First-principles data

MgSSnTe in R3m, No. 160, -1.5% (0001) biaxial strain
functional: LDA
computed E$_{gap}$: 0.00 eV

Ba$_{2}$LaNbO$_{6}$ in C2/m, No. 12, -3.6% (001) biaxial strain
functional: PBEsol
computed E$_{gap}$: 2.99 eV

AgLi$_{2}$Sb in Fm$\bar{3}$m, No. 225
functional: HSEsol
computed E$_{gap}$: 0.00 eV

ClNiPZn in I$\bar{4}$m2, No. 119, at 3 gigapascals
functional: r2SCAN
computed E$_{gap}$: 0.00 eV

Al$_{2}$O$_{6}$ScY in P$\bar{3}$m1, No. 164, +2.4% (10$\bar{1}$0) biaxial strain
functional: r2SCAN
computed E$_{gap}$: 4.50 eV

CoPd2Si6 in P-3m1
functional: PBEsol
computed E$_{gap}$: 0.00 eV

Sc$_{2}$S$_{3}$ (scandium sesquisulfide) in C2/m, No. 12, ε_[010] = -1%, uniaxial
functional: r2SCAN
computed E$_{gap}$: 1.36 eV
experiment: unstrained Sc2S3 (Fddd): band gap = 2.8 eV

ordered TiSi$_{0.5}$Ge$_{1.5}$ in C222, No. 21
functional: revTPSS
computed E$_{gap}$: 0.00 eV

AlGaIn₂N₈Sc₄ in Cm, #8, under uniaxial strain of +3% in the [010] direction
functional: PBEsol
computed E$_{gap}$: 0.94 eV

I$_{2}$NbSe$_{16}$Ta$_{3}$ in F222, No. 22, ε_[001] = -2%, uniaxial
functional: rev-vdW-DF2
computed E$_{gap}$: 0.17 eV

InVO4 in I41/a, -1.5% uniaxial strain along [110]
functional: mBJ
computed E$_{gap}$: 2.79 eV

Ba2ZrTiO6 in Fm-3m, at 10 GPa
functional: GW (G₀W₀@PBE)
computed E$_{gap}$: 3.87 eV
experiment: Ba2ZrTiO6 (alloy, Pm-3m) at ambient pressure: band gap = 3.3 eV (diffuse reflectance)

WS$_{2}$ (tungsten disulphide), freestanding sheet, under an in-plane biaxial strain of -1%
functional: HSE06
computed E$_{gap}$: 2.46 eV

Ga2ScN3 in P3m1
functional: GW (G₀W₀@PBE)
computed E$_{gap}$: 3.02 eV

tetragonal strontium hafnium oxide in I4/mcm, No. 140, +4.5% (001) biaxial strain
functional: HSE06@PBE
computed E$_{gap}$: 5.59 eV
experiment: unstrained SrHfO3 (cubic perovskite, Pm-3m): band gap = 6.1 eV

perovskite potassium trifluorozincate
functional: PBEsol
computed E$_{gap}$: 3.65 eV

LaLuO$_{3}$ (lanthanum lutetium oxide) in P3m1, No. 156, at the lattice parameters of LaScO$_{3}$
functional: WC
computed E$_{gap}$: 4.00 eV
experiment: unstrained LaLuO3 (perovskite, Pnma): optical gap = 5.6 eV

Al$_{3}$AsNP in P3m1, No. 156, ε_[0001] = +0.75%, uniaxial
functional: PBE
computed E$_{gap}$: 0.00 eV

ordered Hf$_{0.5}$Zr$_{0.5}$Se$_{2}$ in P2$_{1}$/m, No. 11, ε_[100] = -3%, uniaxial
functional: GW (G₀W₀@PBE)
computed E$_{gap}$: 1.36 eV

Al$_{2}$N$_{7}$Sc$_{5}$ in C2/m, No. 12, -1.5% (001) biaxial strain
functional: WC
computed E$_{gap}$: 0.25 eV

HfS$_{2}$Se$_{2}$Zr in P3m1, No. 156, +2.4% (0001) biaxial strain
functional: LDA+SOC
computed E$_{gap}$: 0.33 eV

Na2GeO2 in P212121, on the lattice of Na2SnO2
functional: HSE06@PBE
computed E$_{gap}$: 3.44 eV

ordered Sc$_{0.5}$In$_{0.5}$N in Pmn2$_{1}$, No. 31, ε_[001] = +0.8%, uniaxial
functional: B3PW91
computed E$_{gap}$: 2.84 eV

B6P5N in Cm, +4.5% shear strain between [100] and [010]
functional: HSE06@PBE
computed E$_{gap}$: 1.73 eV

ordered Sn$_{0.5}$Ge$_{0.5}$C in Cm, No. 8
functional: rev-vdW-DF2
computed E$_{gap}$: 2.13 eV

Ga$_{4}$SSe$_{2}$Te in P3m1, No. 156, ε_[11$\bar{2}$0] = +0.5%, uniaxial
functional: LDA
computed E$_{gap}$: 0.16 eV

10H-ZnS in P63mc, -3% uniaxial strain along [1-100]
functional: GLLB-SC
computed E$_{gap}$: 3.64 eV
experiment: ZnS (sphalerite, F-43m): band gap = 3.8 eV (p-type)

Sn3PtS8 in R-3m, +0.8% biaxial strain in the (0001) plane
functional: GW (G₀W₀@PBEsol)
computed E$_{gap}$: 1.74 eV

Al$_{2}$BiLaO$_{6}$ in P4/mmm, No. 123
functional: PBE
computed E$_{gap}$: 2.89 eV

Au$_{4}$Zr in Pnma, No. 62, shear strain of +3.38% between the [100] and [010] directions
functional: PBE
computed E$_{gap}$: 0.00 eV

ordered In$_{0.5}$Al$_{0.5}$P in P3m1, No. 156
functional: PBEsol
computed E$_{gap}$: 1.37 eV
experiment: In0.5Al0.5P (alloy, F-43m): smallest direct gap = 2.69 eV (film, 5 K)

GeHfS$_{6}$Si in P2, No. 3
functional: HSE06@PBE
computed E$_{gap}$: 2.44 eV